DFT results

At the r2SCAN meta-GGA level, Ti<sub>3</sub>InO (space group Pm-3m) shows an average volume per atom of 15 Å^3/atom.
According to r2SCAN meta-GGA, (S<sub>8</sub>)<sub>3</sub>(AsI<sub>3</sub>) (space group R3m) has an average volume per atom of 30 Å^3/atom. Experiment gives it a volume of 27.84 Å³/atom (diffraction).
According to r2SCAN meta-GGA, As<sub>2</sub>TeSe<sub>2</sub> (space group P2<sub>1</sub>/c) has an average volume per atom of 30 Å^3/atom.
At the r2SCAN meta-GGA level, Pb<sub>2</sub>ScSbO<sub>6</sub> (space group Imm2) shows an average volume per atom of 14 Å^3/atom.
According to r2SCAN+U, MgMn<sub>2</sub>SnO<sub>6</sub> (space group R3) has an average volume per atom of 11 Å^3/atom.
At the r2SCAN meta-GGA level, CuCdAlS3 (space group C2221) shows an average volume per atom of 20 Å^3/atom.
According to r2SCAN+rVV10, Na<sub>2</sub>CdCl<sub>4</sub> (space group Pbam) has an average volume per atom of 23 Å^3/atom.
According to r2SCAN meta-GGA, Mn5Co6Ga (space group Cmmm) has an average volume per atom of 11 Å^3/atom.
According to r2SCAN+rVV10, cryolite-type Na<sub>3</sub>InF<sub>6</sub> has an average volume per atom of 13 Å^3/atom.
According to HSEsol, CuGeAsSe (space group R3m) has an average volume per atom of 21 Å^3/atom.
At the r2SCAN meta-GGA level, V<sub>3</sub>Ru<sub>4</sub>Si (space group R-3m) shows an average volume per atom of 13 Å^3/atom.
At the r2SCAN meta-GGA level, MgAl<sub>2</sub>Se<sub>2</sub>S<sub>2</sub> (space group R-3m) shows an average volume per atom of 23 Å^3/atom.